Q: What does DFT-r2SCAN give for VTaCN (Pmm2, No. 25) (+1.5% [100] uniaxial strain)?
A: The electronic DOS in a window of about ±0.2 eV centered on the Fermi energy is 0.646 states/eV per atom, the strain energy per atom is 5.301 meV atom⁻¹ and the uniaxial normal stress (compression negative) is 11.35 GPa.

Task: estimate the DFT-r2SCAN result for VTaO₅ (P2/m, No. 10) (pressure: 2.5 GPa).
Answer: maximum distance from O to its first-shell neighbors 2.092 Å and volumetric change -2.552 %

Task: estimate the HSE06@PBE result for a 2D sheet of Sb₂SeTe₂ (strained +1% along both in-plane axes).
Answer: computed minimum direct band gap 1.227 eV

Task: estimate the DFT-PBE result for MgZn3S4 (Pm-3m).
Answer: computed energy gap 0.0 eV
As measured, Zn0.75Mg0.25S (alloy, P63mc) has a band gap of 3.95 eV (film, 300 K, optical transmission).

Q: What does DFT-PBEsol give for CoTiLa₂O₆ (Fm3̄m, No. 225)?
A: The enthalpy of formation is -2.9 eV per atom.

Q: What does DFT-PBE give for GaIn₃Ag₃Au (Amm2, No. 38) ((010) biaxial strain, ε = -3%) (remark: doubtful)?
A: The maximum distance from Au to its first-shell neighbors is 3.296 Å.

Task: estimate the DFT-PBEsol result for ordered Zr₀.₈Hf₀.₂O₂ (Immm, No. 71) (pressure: 3 GPa) (remark: doubtful).
Answer: directional harmonic mean hole mass ⟨1/m_h*⟩⁻¹ 0.701 m_e

Q: What does r2SCAN+rVV10 give for SnGe₂O₆ (C222, No. 21)?
A: The computed minimum direct band gap is 3.280 eV.

Q: What does DFT-PBEsol give for a 2D sheet of zirconium(IV) molybdate (uniaxial strain of +3.2% in the sheet plane, transverse to the shortest primitive vector)?
A: The electron affinity is 5.6 eV.

Q: What does WC give for InCu (P4/mmm, No. 123) (optimized from a Cmmm geometry)?
A: The electronic DOS in a window of about ±0.2 eV centered on the Fermi energy is 0.364 states/eV per atom.

Task: estimate the DFT-PBEsol result for a 2D sheet of ReMoS₄ (strained -0.75% along both in-plane axes).
Answer: electronic DOS in a window of about ±0.2 eV centered on the Fermi energy 0.477 states/eV per atom, strain energy per atom 1.311 meV atom⁻¹ and mean in-plane 2D stress (positive = tensile) -0.946 N/m

Task: estimate the PET-OMat-S (machine-learned potential) result for 2H-ScCuO2 (P63/mmc) (+0.8% biaxial strain in the (0001) plane).
Answer: cell volume per atom 13 A^3/atom
As measured, unstrained ScCuO2 (P63/mmc) has a volume of 12.78 Å³/atom (11 K, diffraction).

Task: estimate the DFT-r2SCAN result for Ba2HfZrO6 (Fm-3m) (+1% biaxial strain in the (001) plane).
Answer: computed energy gap 3.8 eV

Task: estimate the HSEsol result for WTiAs₂ (Imm2, No. 44) (+1% biaxial (010) strain at constant perpendicular cell length).
Answer: computed energy gap 0.0 eV

Task: estimate the DFT-PBEsol result for ordered AlP₀.₂₅Sb₀.₂₅As₀.₅ (I4̄, No. 82) ((001) biaxial strain, ε = +0.8%).
Answer: cell volume per atom 24 A^3/atom

Task: estimate the PBE+U+D3 result for CuSbOS (R3m, No. 160).
Answer: directional harmonic mean hole mass ⟨1/m_h*⟩⁻¹ 0.555 m_e

Q: What does DFT-PBEsol give for Ti₅C₂N₃ (R3̄m, No. 166) ((0001) biaxial strain, ε = -1%)?
A: The strain perpendicular to the (0001) plane is 0.578 %.

Q: What does PET-OMAD-S (machine-learned potential) give for TiNbBa₂O₆ (P4/mmm, No. 123) ((110) biaxial strain, ε = +1%)?
A: The strain energy per atom is 2.734 meV atom⁻¹ and the mean in-plane stress (negative in compression) is 3.299 GPa.

Task: estimate the DFT-PBE result for WTa (Cmmm, No. 65).
Answer: crystallographic density D_x 17.79 g/cm^3, ⟨d_NN⟩ 2.790 Å, unit-cell edge length a 3.240 Å, lattice parameter b 4.625 Å, length of lattice vector c 4.544 Å and minimum W–neighbor distance d_min 2.790 Å

Q: What does DFT-PBE give for GaIn₂ScO₆ (P6̄m2, No. 187)?
A: The unit-cell edge length a is 3.422 Å, the length of lattice vector c is 12.41 Å, the crystallographic density D_x is 5.810 g/cm^3 and the ⟨d_NN⟩ is 2.057 Å.

Q: What does DFT-PBEsol give for rhombohedral elemental antimony (pressure: 1.5 GPa)?
A: The T_m is 744.2 K.
In experiments on Sb (metallic, hexagonal, R-3m) at ambient pressure, the melting point is 630 °C.

Task: estimate the MACE-MPA-0 (machine-learned potential) result for a sheet of TaSe2 (+0.75% uniaxial strain along a shortest lattice vector).
Answer: strain energy per atom 0.416 meV atom⁻¹ and uniaxial stress (tension positive) 0.506 N/m

Task: estimate the MACE-MPA-0 (machine-learned potential) result for CdZn4S5 (R3m) (+2.4% biaxial strain in the (10-10) plane).
Answer: cell volume per atom 22 A^3/atom

Q: What does DFT-PBE give for PbTi₂Ba₃O₉ (Amm2, No. 38)?
A: The enthalpy of formation is -2.6 eV per atom.

Task: estimate the PET-OMat-S (machine-learned potential) result for Ga₃Pd₅ (Pbam, No. 55).
Answer: enthalpy of formation -0.6 eV per atom

Task: estimate the DFT-PBE result for Co₂₁Mn₂B₆ (Fm3̄m, No. 225).
Answer: enthalpy of formation -0.2 eV per atom

Task: estimate the DFT (LDA) result for Zr₃GeO₈ (I4̄2m, No. 121) (+1.6% biaxial (001) strain at constant perpendicular cell length).
Answer: strain energy per atom 10.09 meV atom⁻¹ and mean in-plane stress (negative in compression) 9.214 GPa

Q: What does DFT (LDA) give for KLaTi2O6 (P4/mmm) (+2% biaxial strain in the (001) plane, other dimensions held)?
A: The computed energy gap is 1.7 eV.

Task: estimate the SevenNet-0+D3(BJ) (machine-learned potential) result for Ga4TeSeS2 (P3m1).
Answer: modulus of rigidity (Hill average) 11.68 GPa, modulus of elasticity (Hill average) 30.05 GPa, elastic constant C11 56.15 GPa, elastic constant C12 22.10 GPa, elastic constant C13 10.82 GPa and elastic constant C33 28.35 GPa

Task: estimate the rSCAN result for ZrBaGe₂ (Pmn2₁, No. 31).
Answer: electronic DOS in a window of about ±0.2 eV centered on the Fermi energy 0.536 states/eV per atom

Task: estimate the optB88-vdW result for ordered Ba₀.₅Sr₀.₅TiO₃ (R3m, No. 160) ((0001) biaxial strain, ε = -0.8%).
Answer: electron effective mass m* 1.03 m_e

Q: What does DFT-PBEsol give for AlSc₃Zn₂O₈ (R3̄m, No. 166)?
A: The cell volume per atom is 11 A^3/atom.